| compound | symmetry | case | theory | remark | result | experimental value |
|---|---|---|---|---|---|---|
| orthorhombic Ge$_2$N$_2$O | Cmc2$_1$ | - | r2SCAN0+SOC | - | atomic volume 13.6 Å3/atom | volume 13.68 Å³/atom (diffraction) |
| monoclinic AlKTe$_2$ | C2 | - | r2SCAN | - | atomic volume 42.9 Å3/atom | - |
| orthorhombic YLa$_3$Sb$_4$ | Cmmm | - | HSE06 | without LO-TO splitting | ω$_{max}$(Γ) 158 cm⁻¹ | - |
| triclinic Al$_2$BeTe$_2$Se$_2$ | P1 | - | WC | doubtful: it includes the strain energy of another functional's geometry | formation energy -0.59 eV atom⁻¹ | - |
| tetragonal Zr$_3$GeO$_8$ | I$\bar{4}$2m | under biaxial strain of +2% in the (110) plane | LDA | - | theoretical min. direct gap 4.121 eV | - |
| orthorhombic In$_2$BAs$_2$Sb | Imm2 | - | r2SCAN | - | formation energy -0.08 eV atom⁻¹ | - |
| tetragonal Pd$_2$YZn | P4/mmm | - | PET-OMat-S (machine-learned potential) | - | C$_{44}$ 32.09 GPa; ν (Hill average) 0.361; longitudinal sound speed in the polycrystalline material 4.118 km s⁻¹; transverse sound velocity v$_t$ of the polycrystalline aggregate 1.922 km s⁻¹; Debye temperature derived from elastic moduli 245.3 K | - |
| cubic InTi$_7$N$_2$ | Fm$\bar{3}$m | - | HSE12s | - | average DOS within approximately ±0.2 eV of the Fermi level 0.917 states/eV per atom | - |
| tetragonal NiCo$_2$W | P4/mmm | - | r2SCAN | - | density 13.15 g/cm^3; ⟨d$_{NN}$⟩ 2.507 Å; cell length a 3.622 Å; c-axis length 3.469 Å; mean W-site bond distance (CN = 12) 2.525 Å | - |
| tetragonal Hg$_2$GeSiAs$_4$ | I$\bar{4}$2m | - | PBEsol | - | formation energy 0.08 eV atom⁻¹ | - |
| CsTaO3 | Cmmm | - | SevenNet-0+D3(BJ) (machine-learned potential) | - | bulk modulus B$_0$ 138 GPa | - |
| rhombohedral Lu$_2$N | R$\bar{3}$m | - | HSE06 | - | softest optical mode frequency at q = 0 (negative if unstable) 102.4 cm⁻¹ | - |
| Ti2CuB2 | P4/mbm | - | SevenNet-0 (machine-learned potential) | - | C$_{44}$ 131.7 GPa; ν (Hill average) 0.296; longitudinal sound speed in the polycrystalline material 7.502 km s⁻¹; transverse sound velocity v$_t$ of the polycrystalline aggregate 4.040 km s⁻¹; Debye temperature derived from elastic moduli 606.6 K | - |
| YOF | Pnma | - | PBEsol | without LO-TO splitting | ω$_{max}$(Γ) 586 cm⁻¹ | - |
| B1 CdS | - | uniaxial [111] strain of +0.5% | MS-B86bl | - | theoretical min. direct gap 1.981 eV | unstrained CdS (wurtzite, P63mc): band gap 2.41 eV (300 K) |
| AlBP2 | P-4m2 | -1.5% uniaxial strain along [110] | r2SCAN0 | - | theoretical energy gap 2.01 eV | - |
| monoclinic SnLi$_2$Na$_2$O$_4$ | C2/m | - | SevenNet-l3i5+D3(BJ) (machine-learned potential) | - | bulk modulus B$_0$ 70 GPa | - |
| monoclinic HfTl$_2$Br$_6$ | C2/m | - | PET-MAD-S 1.6 (machine-learned potential) | - | formation energy -1.51 eV atom⁻¹ | - |
| IrSbP | P21/c | -1.5% biaxial strain in the (001) plane | r2SCAN | - | atomic volume 18.2 Å3/atom | - |
| tetragonal Al$_2$InMg$_9$ | P4/mmm | - | PBEsol | - | softest optical mode frequency at q = 0 (negative if unstable) 67.48 cm⁻¹ | - |
| cubic Au$_2$HfMg | Fm$\bar{3}$m | at the lattice parameters of MgHfPd$_2$ | r2SCAN+rVV10 | - | theoretical energy gap 0.00 eV | - |
| orthorhombic InRh$_3$Mg$_2$ | Cmmm | - | PBEsol | - | average DOS within approximately ±0.2 eV of the Fermi level 0.405 states/eV per atom | - |
| orthorhombic Cu$_2$AuZr | Pmm2 | - | r2SCAN | - | formation energy -0.20 eV atom⁻¹ | - |
| CdH4O2Br2 | C2/m | on the lattice of MgH4O2Br2 | evGW@r2SCAN | - | theoretical energy gap 6.72 eV | - |